Calculated properties

LaCo2Cu3 (Cmmm)
functional: r2SCAN
net magnetic moment: 0.0 μB/atom

Ga4Al2Te3S3 (Cm)
functional: r2SCAN+rVV10
formation energy: -0.6 eV/atom

Sr4ZnO5 (C2/m)
functional: r2SCAN
volume: 16 Å³/atom

YCoMnO5 (C2/c)
functional: PET-OMat, harmonic, on a structure that the potential relaxed and DFT didn't
lowest optical phonon at Γ (negative if imaginary) by a learned potential: 65 cm⁻¹
highest phonon at Γ without the LO shift by a learned potential: 692 cm⁻¹
lowest phonon among the waves that double the cell (negative if imaginary) by a learned potential: 56 cm⁻¹
most imaginary phonon (negative, or 0 if there is none) by a learned potential: 0 cm⁻¹
top of the phonon spectrum by a learned potential: 693 cm⁻¹
mean phonon frequency by a learned potential: 389 cm⁻¹

SrHgNb2O7 (Imma)
functional: HSE06
calculated least direct gap: 3.71 eV
density: 6.68 g/cm³
energy above competing phases: 10 meV/atom

Ta2O5 (I41/amd)
functional: r2SCAN+rVV10
density: 7.63 g/cm³
cohesive energy: 7.53 eV/atom
measured: Ta2O5 (phase not stated): density = 8.2 g/cm³ (given as specific gravity), cohesive energy = 7.16 eV per atom (atomization enthalpy at 298 K, from measured heats, thermochemical cycle)

CsRuO2 (I-42d)
functional: HSE06
largest atomic moment: 1.49 μB
magnetisation: 0.00 T
lead of parallel spins over the best other order: -276 meV per magnetic atom

VAu3 (Pm-3m)
functional: r2SCAN+rVV10
net magnetic moment: 0.0 μB/atom

In3O4 (P21/c)
functional: r2SCAN
density: 6.56 g/cm³
energy above competing phases: 79 meV/atom
cohesive energy: 4.34 eV/atom

AlRhZrO5 (P21/c)
functional: r2SCAN
volume: 10 Å³/atom

Mo5NiP2 (P1), non-spin-polarized
functional: r2SCAN+rVV10
density: 9.10 g/cm³
cohesive energy: 5.59 eV/atom
states at Fermi level: 0.65 per eV per atom

NiAs-type CrSe (20-21)
functional: r2SCAN+rVV10
surface energy: 0.8 J/m2

OsB (I41md)
functional: r2SCAN
shear modulus: 174 GPa
Young's modulus: 451 GPa

PaMn2Ge2 (I4/mmm)
functional: r2SCAN
largest atomic moment: 3.55 μB
magnetisation: 0.06 T
size of the spin polarisation at Fermi level: 6 %
lead of parallel spins over the best other order: -93 meV per magnetic atom

SrNiAg (P21/m)
functional: r2SCAN
remark: the magnetic order is undecided
largest atomic moment: 0.76 μB
magnetisation: 0.10 T
size of the spin polarisation at Fermi level: 22 %
lead of parallel spins over the best other order: 0.0 meV per magnetic atom

ScB (Pmmm)
functional: r2SCAN
formation energy: -0.6 eV/atom

NbO(PO4) (Cc)
functional: r2SCAN
density: 3.76 g/cm³
energy above competing phases: 11 meV/atom
cohesive energy: 6.11 eV/atom

Bi (I-43d), non-spin-polarized
functional: r2SCAN+rVV10
volume: 31 Å³/atom
measured: Bi (R-3m): volume = 35.38 Å³/atom (diffraction)

Ba3MoTc2O9 (P63/mmc)
functional: r2SCAN
volume: 14 Å³/atom

Li4TaV2Mo5N12 (P321), double counting: following, bands: r2scan, kelvin: 600
functional: r2SCAN+DMFT at 600 K, paramagnetic
paramagnet's gap by DMFT: 0.0 eV
largest instantaneous local moment along one axis by DMFT: 1.65 μB

Hf4CoPd11 (C2/m)
functional: r2SCAN
volume: 16 Å³/atom

ZnPdGa2Te5 (P21/m)
functional: r2SCAN+rVV10
formation energy: -0.4 eV/atom

InGeSi (P-3m1)
functional: r2SCAN
volume: 24 Å³/atom

CsFeMoO5 (Pnma)
functional: r2SCAN
volume: 21 Å³/atom